First-principles data

* BaPdZn2 [R-3m], +1.2% biaxial strain in the (0001) plane: DFT (r2SCAN) unit cell dimension a 4.473 Å, lattice parameter c 16.99 Å, calculated density 6.339 g/cm³, mean NN distance 2.780 Å, shortest bond length from Ba to its first coordination sphere 3.265 Å, largest Ba–ligand distance in the first coordination shell 3.832 Å
* chalcopyrite copper gallium sulfide, uniaxial [110] strain of -2%: DFT (r2SCAN) volume per atom 18.4 Å^3/atom [observed: unstrained CuGaS2 (I-42d): volume 18.75 Å³/atom (diffraction)]
* ordered SrSe0.25S0.75 [Cmmm]: DFT (PBEsol) speed of sound (shear waves, polycrystal) 2.886 km s⁻¹, θ_D from the mean sound velocity 315.6 K
* Sr4SbBiO [I4mm]: DFT (PBEsol) electron effective mass 0.19 mₑ
* Ga5P3Se3 [Pmm2]: DFT (PBEsol) hole effective mass (harmonic mean over directions) 0.457 mₑ, G_H 33.27 GPa, Young's modulus (Voigt–Reuss–Hill average) 83.42 GPa, Poisson's ratio (Voigt–Reuss–Hill average) 0.254, speed of sound (longitudinal, polycrystalline) 4.656 km s⁻¹
* La6InPb3 [Pmm2]: DFT (r2SCAN) (remark: doubtful: it relaxed to a cell whose proportions differ from the given one's by over 8%) lowest Γ-point phonon frequency excluding acoustic modes (imaginary reported as negative) -26.48 cm⁻¹
* SrCaMgTe3 [C2/c]: PET-OMat-S (machine-learned potential) bulk modulus B_0 37 GPa
* CsCl-type VRu: PBEsol+DMFT calculated E_g 0.00 eV [observed: band gap 0 eV (CsCl type, a metal, no gap)]
* RbLiMgS2 [I-4m2]: MACE-MPA-0+D3(BJ) (machine-learned potential) volume per atom 22.9 Å^3/atom
* HfNb2RuN4 [P3m1]: DFT-LDA heat of formation -1.04 eV atom⁻¹
* Na2SrI4 [C2/m]: DFT (r2SCAN) volume per atom 40.7 Å^3/atom
* ordered CaZnSe0.5S1.5 [C2]: hybrid DFT (HSE06) (remark: doubtful: it includes the strain energy of another functional's geometry) heat of formation -1.44 eV atom⁻¹
* Mn3Rh [Pm-3m]: hybrid DFT (HSE06) volume per atom 11.1 Å^3/atom
* γ''-NbNi3 [I4/mmm], uniaxial [110] strain of +1%: hybrid DFT (HSE06) calculated E_g 0.00 eV
* HgGaAsS [R3m]: PET-MAD-S 1.6 (machine-learned potential) heat of formation -0.39 eV atom⁻¹
* actinium oxide (Ac2O3) [P-3m1], under 4 GPa pressure: hybrid DFT (HSE06) (remark: without LO-TO splitting) ω_max(Γ) 438 cm⁻¹
* ZrGa2 [P6/mmm], +4.5% shear strain between [0001] and [11-20]: hybrid DFT (HSE06) (remark: doubtful) ⟨v_F⟩ 5.523 10⁵ m/s
* ZnGa2SiN4 [I-42m], lattice parameters set to ZnIn2SiN4 values: DFT (PBEsol) lowest Γ-point phonon frequency excluding acoustic modes (imaginary reported as negative) 152.1 cm⁻¹, ⟨ε_∞⟩ 6.446, directionally averaged long-wavelength refractive index 2.539
* Nb4VCrC2N4 [Cm], +3% equibiaxial strain in (100), other strain components zero: DFT (r2SCAN) mean NN distance 2.204 Å, shortest bond length from Cr to its first coordination sphere 2.146 Å, largest Cr–ligand distance in the first coordination shell 2.225 Å
* K2N3Br [P4/mbm]: mBEEF (remark: doubtful) hole effective mass (harmonic mean over directions) 2.166 mₑ
* PSeCl [P21/m]: DFT-LDA volume per atom 21.4 Å^3/atom
* HgZn2CdTe4 [Pm]: DFT (r2SCAN) heat of formation -0.46 eV atom⁻¹
* LaNi2P2 [I4/mmm]: hybrid DFT (HSE06) electronic DOS in a window of about ±0.2 eV centered on the Fermi energy 0.280 states/eV per atom
* ordered Sc0.4In0.2Ga0.4N [I4mm]: PET-OMAD-S (machine-learned potential) volume per atom 10.9 Å^3/atom
* NiPt3 [Pmmm], lattice parameters set to NiCu3 values: DFT (PBEsol) electronic DOS in a window of about ±0.2 eV centered on the Fermi energy 1.319 states/eV per atom
* ZnScSe2 [P4/mmm]: DFT (r2SCAN) calculated E_g 0.00 eV
* Mg2HgBN3 [P63/mmc]: DFT (r2SCAN) calculated E_g 0.00 eV
* Ta5Cr [C2/m]: DFT (PBEsol) electronic DOS in a window of about ±0.2 eV centered on the Fermi energy 1.207 states/eV per atom, G_H 62.66 GPa, Young's modulus (Voigt–Reuss–Hill average) 171.2 GPa, Poisson's ratio (Voigt–Reuss–Hill average) 0.366, speed of sound (longitudinal, polycrystalline) 4.316 km s⁻¹, speed of sound (shear waves, polycrystal) 1.983 km s⁻¹
* Rb3CuI2 [Immm]: hybrid DFT (HSE06) calculated lowest direct band-gap energy E_dir 2.723 eV
* ScPt2Ni [P4/mmm]: DFT (PBEsol) (remark: without LO-TO splitting) ω_max(Γ) 266 cm⁻¹
* sodium hexafluorotantalate (NaTaF6) [Fm-3m]: PET-MAD-S 1.6 (machine-learned potential) volume per atom 18.1 Å^3/atom
* SrAg5 [F-43m]: vdW-DF-cx volume per atom 20.2 Å^3/atom [observed: SrAg5 (P6/mmm): volume 21.29 Å³/atom (diffraction)]